Within r²SCAN, a (0001)-oriented Cs2SrO2 surface [R-3m, #166] is found to have a surface energy of 0.04 J m⁻².
Within HSE06, Cu2MgSiTe4 [Pc, #7] (carriers: holes) is found to have a mh* in the lightest direction (HSE06) of 0.28 mₑ, a HSE06-calculated hole mass mh along the highest-mass direction of 0.99 mₑ, an assured m*_DOS,h (HSE06) of 0.44 mₑ, a hole Fermi surface complexity factor (HSE06) of 0.9, an assured p-type complexity factor at the HSE06 level of 0.9 and a smallest HSE06-calculated vertical energy distance from the hole band to the next band near the VB edge of 0.07 eV.
Within HSE06 with spin-orbit coupling where it matters, at 300 K, Tl4ScIn3S8 [Cc, #9] (carriers: holes) is found to have a HSE06 density-of-states hole mass mdh of 1.18 mₑ.
a (321)-oriented NdCu3Ni4O12 surface [Im-3, #204] was studied in r²SCAN, where its surface energy equals 1.54 J m⁻².
ordered Na0.5Li0.5InTe2 [R-3m, #166] was studied in r2SCAN+rVV10, where its magnetic moment per atom equals 0.00 μB per atom.
Within r2SCAN+rVV10, Na2Mg7Sn2As8 [P-4m2, #115] is found to have a density ρ of 3.71 g cm⁻³, an energy relative to competing phases of 29 meV per atom and a cohesive energy per atom of 3.04 eV/atom.
Within r2SCAN+U, wilhelmkleinite (ZnFe2(AsO4)2(OH)2) is found to have a volume increase of the Li-filled structure relative to the unfilled host of 9.9 %, an average Li intercalation voltage of 2.44 V, an energy above the convex hull of competing phases when fully loaded with lithium of 78 meV per atom, a lithium atoms accommodated per host formula unit of 2 and a mean lithium binding energy at interstitial sites of 2.44 eV.
a (31-1)-oriented Mn2Pt2Cu3 surface [C2/m, #12] was studied in PET-MAD, on structures that it relaxed and DFT didn't (remark: on (31−1), next to Mn), where its energy barrier for H2(ads) dissociation from a machine learning force field (MLFF), with structures optimised by the same model equals 0.02 eV and its H2 dissociation TS energy from a machine-learning potential on structures it optimized equals -0.80 eV.
a (111)-oriented Ta2NiOs3Rh2 surface [P-4m2, #115] (no spin) was studied in r²SCAN, where its surface energy equals 3.04 J m⁻².
NbTe4 [P4/mcc] was studied in r2SCAN+rVV10, where its B0 equals 42 GPa.
Within r²SCAN, LuSc7RuPd5CuAu [P4/nmm, #129] is found to have a heat of formation of -0.78 eV/atom.
a (121)-oriented ZrVB4 surface [Pbam, #55] was studied in r²SCAN, where its surface energy equals 2.99 J m⁻².
a (10-10)-oriented TiMoN2 surface [P6_3/mmc, #194] was studied in r²SCAN, where its work function Φ equals 3.78 eV.
Li2Cu2Mg2PH4Cl9 [P1, #1] was studied in r²SCAN, where its rigidity modulus equals 10 GPa and its elastic modulus equals 26 GPa.
Within r2SCAN+rVV10, K13Sc24S40 [Cm, #8] is found to have a rigidity modulus of 40 GPa and an elastic modulus of 99 GPa.
Within HSE06, CuGe2N3 [Cmc2_1, #36] is found to have a computed bandgap energy of 1.50 eV.
ordered Hf0.5Zr0.5O2 [P2_1, #4] was studied in r²SCAN, where its heat of formation equals -3.80 eV/atom.
a (001)-oriented CdZn3(SeH)Se3Cl surface [P2_1/m, #11] was studied in r2SCAN+rVV10 (remark: about 1.1 eV less on a face of like energy), where its semilocal IP equals 6.81 eV and its depth of the conduction band minimum below the vacuum level in semilocal DFT equals 4.81 eV.
a (11-20)-oriented Chevrel-phase ThMo6S8 surface was studied in RPBE, where its DFT (RPBE) adsorption energy for H* equals 0.57 eV.
Zr20Cd7Ga5N12 [P3m1, #156] was studied in r²SCAN, where its heat of formation equals -1.18 eV/atom.
Within r²SCAN, the (001) surface of CuGa2Al2Sb3Te2 [I-4m2] (remark: may be polar) is found to have a surface energy of 0.90 J m⁻².
Within HSEsol, Ca3(PO4)2 (tricalcium phosphate) [R-3m, #166] is found to have a V/N of 11.1 Å³ per atom. When it is measured, the volume is 11.42 Å³/atom (diffraction).
a (10-1)-oriented NiIrGe2 surface [P2_1/m, #11] (no spin) was studied in r2SCAN+rVV10, where its surface energy equals 1.86 J m⁻².
TlRhO2(OH)2 [Pm, #6] was studied in HSE06, where its computed smallest valence-to-conduction band separation at the same k-point equals 2.21 eV.